Simulation summary

r2SCAN meta-GGA predicts that cubic intermetallic AgZn in Pm-3m (on the lattice of CuZn) has a D(E) averaged from about 0.2 eV below to about 0.2 eV above E_F of 0.206 states/eV per atom and a mean magnitude of the group velocity on the Fermi surface of 15.44 10⁵ m/s.

MACE-MPA-0 (machine-learned potential) gives pyrite-type platinum diantimonide an arithmetic mean of the Voigt and Reuss shear moduli of 47.12 GPa, an E_VRH of 120.9 GPa, a C11 of 172.6 GPa, a C12 of 52.96 GPa, a C44 of 40.14 GPa and a ν (Hill average) of 0.283. Measurements on it find a C11 of 260 GPa (pyrite, single crystal, 298 K, ultrasonic pulse-echo), a C12 of 68 GPa (pyrite, single crystal, 298 K, ultrasonic pulse-echo) and a C44 of 59 GPa (pyrite, single crystal, 298 K, ultrasonic pulse-echo).

CHGNet 0.3.0 (machine-learned potential) predicts that tetragonal HZO in P-4m2 (at 8 GPa) (remark: without LO-TO splitting) has a maximum zone-center phonon frequency (no LO-TO splitting) of 668 1/cm.

DFT-LDA gives Ge2Y2Te5 in P-3m1 a cell volume per atom of 29 Å³ per atom.

DFT (PBEsol) predicts that In2Ga3AlN6 in P3m1 has a hole eff. mass (directional harmonic avg.) of 0.343 m_0, an arithmetic mean of the Voigt and Reuss shear moduli of 80.10 GPa, an E_VRH of 207.0 GPa, a C11 of 290.3 GPa and a C12 of 104.4 GPa.

PBE+D3(BJ) predicts that monoclinic InGa2BN4 in Cm has an effective mass of electrons of 0.19 m_0.

PET-OMAD-S (machine-learned potential) gives cubic hafnium titanium nitride (Hf3TiN4) in Pm-3m (+3% biaxial strain in the (001) plane, other dimensions held) a strain energy of 35.53 meV/atom and a mean in-plane stress (negative in compression) of 16.48 GPa.

DFT (PBEsol) predicts that tetragonal intermetallic Mn5Co3 in I4/mmm has a total magnetic moment per atom of 0.1 μB/atom.

DFT (PBE) gives hexagonal lanthanum ruthenium silicide (LaRu3Si2) in P6/mmm (at 8 GPa) a D(E) averaged from about 0.2 eV below to about 0.2 eV above E_F of 0.886 states/eV per atom.

MACE-MPA-0 (machine-learned potential) predicts that half-Heusler IrMnSb in F-43m (-2.4% uniaxial strain along [001]) has a strain energy of 3.824 meV/atom and an axial stress under uniaxial loading (tensile positive) of -2.732 GPa.

DFT (PBEsol) predicts that monoclinic Ge2STe in Cm has a minimum first-shell distance around Ge of 2.498 Å and a largest Ge–ligand distance in the first coordination shell of 3.116 Å.

GW (G0W0@PBE) gives zinc-blende AlP in F-43m (+2% biaxial strain in the (001) plane, other dimensions held) a computed smallest direct gap of 3.783 eV. As measured, unstrained AlP (zincblende, F-43m) has a smallest direct gap of 3.62 eV (298 K).

optB88-vdW gives trigonal GeSc4Te7 in P-3m1 a wavenumber of the lowest-lying optical phonon at the Brillouin zone centre (negative if imaginary) of 25.68 1/cm.

DFT (PBE) predicts that orthorhombic lanthanum tantalum oxide (La3TaO7) in Cmmm (-1% biaxial strain in the (001) plane) has a largest Ta–ligand distance in the first coordination shell of 2.014 Å and a strain along the (001) plane normal of 0.622 %.

PET-OMat-S (machine-learned potential) predicts that orthorhombic Ni4SiGe3 in Pmn21 (remark: without LO-TO splitting) has a maximum zone-center phonon frequency (no LO-TO splitting) of 362 1/cm.

PET-OMAD-S (machine-learned potential) gives CdHg5S3Te3 in P3m1 a cell volume per atom of 30 Å³ per atom.

DFT (PBEsol) predicts that tetragonal chromium molybdenum oxide (Cr2MoO9) in P4/mmm (remark: doubtful) has a D(E) averaged from about 0.4 eV below to about 0.4 eV above E_F of 0.481 states/eV per atom.

DFT-LDA predicts that 4H-SiC in P63mc has a hole eff. mass (directional harmonic avg.) of 0.639 m_0. In experiments on SiC (P63mc), the hole mass is 1 m_e (4H, density-of-states).

r2SCAN meta-GGA predicts that tetragonal barium iron tantalate in P4/mmm has a D(E) averaged from about 0.2 eV below to about 0.2 eV above E_F of 0.142 states/eV per atom, a spin polarization near E_F of -67.37 % and a max. atomic spin moment m_s of 3.963 Bohr magnetons.

DFT (PBE) gives hexagonal Fe3GeS4O in P-6m2 a total magnetic moment per atom of 1.2 μB/atom.

DFT (PBEsol) gives orthorhombic Sn2GeSiTe8 in Pmmm a D(E) averaged from about 0.4 eV below to about 0.4 eV above E_F of 0.799 states/eV per atom.

DFT (PBEsol) gives TiC in P63/mmc (-2% biaxial strain in the (10-10) plane) a cell volume per atom of 12 Å³ per atom. When unstrained TiC (Fm-3m) is measured, the volume is 10.13 Å³/atom (diffraction).

MACE-MPA-0 (machine-learned potential) predicts that rhombohedral intermetallic ZnIn5 in R32 (+1% biaxial strain in the (0001) plane, other dimensions held) has a strain energy of 1.155 meV/atom and a mean in-plane stress (negative in compression) of 0.690 GPa.

DFT (PBE) predicts that trigonal chromium molybdenum nitride (CrMoN2) in P-3m1 (P-3m1 order with 25% unlike pairs) (remark: doubtful: the cells may differ in a second way, such as a distortion that only some of them made, so their differences needn't come from the stated change) has a D(E) averaged from about 0.4 eV below to about 0.4 eV above E_F of 0.639 states/eV per atom.

PBE+D3(BJ) gives orthorhombic HfGeTi2O8 in Pmm2 (+0.75% shear strain between [010] and [001]) an average nearest-neighbour interatomic distance of 1.898 Å, a minimum first-shell distance around Hf of 1.927 Å and a largest Hf–ligand distance in the first coordination shell of 2.028 Å.

rVV10 predicts that orthorhombic GaSBr in Pmmn has a computed band-gap energy of 1.3 eV.

MACE-MPA-0 (machine-learned potential) gives tetragonal indium scandium aluminum nitride (InSc2AlN4) in P-4m2 (-2.25% uniaxial strain along [100]) a strain energy of 3.300 meV/atom and an axial stress under uniaxial loading (tensile positive) of -3.446 GPa.

DFT (PBEsol) predicts that Co2Cu in P-3m1 (+1% biaxial strain in the (0001) plane) has a strain along the (0001) plane normal of -0.562 %.

MACE-MPA-0 (machine-learned potential) gives monoclinic lanthanum scandium tantalum sulfide (LaScTa2S8) in Cm a wavenumber of the lowest-lying optical phonon at the Brillouin zone centre (negative if imaginary) of -41.55 1/cm.

HSE06 hybrid DFT gives spinel cobalt orthotitanate in Fd-3m a computed band-gap energy of 0.0 eV.

DFT (PBE) predicts that orthorhombic intermetallic BaHfInSn2 in Cmmm has a density of 7.283 g/cm³, an average nearest-neighbour interatomic distance of 3.125 Å, a lattice parameter a of 10.79 Å, a lattice parameter b of 12.49 Å, a lattice parameter c of 4.521 Å and an average distance from the Sn site to its first coordination shell of 3.078 Å.

PBE0@PBE predicts that trigonal SnBi2Sb2Te7 in P3m1 (+2.4% biaxial strain in the (0001) plane, other dimensions held) (remark: doubtful: the step to a band edge, which was taken from another method's bands, may not hold here) has a computed band-gap energy of 0.8 eV.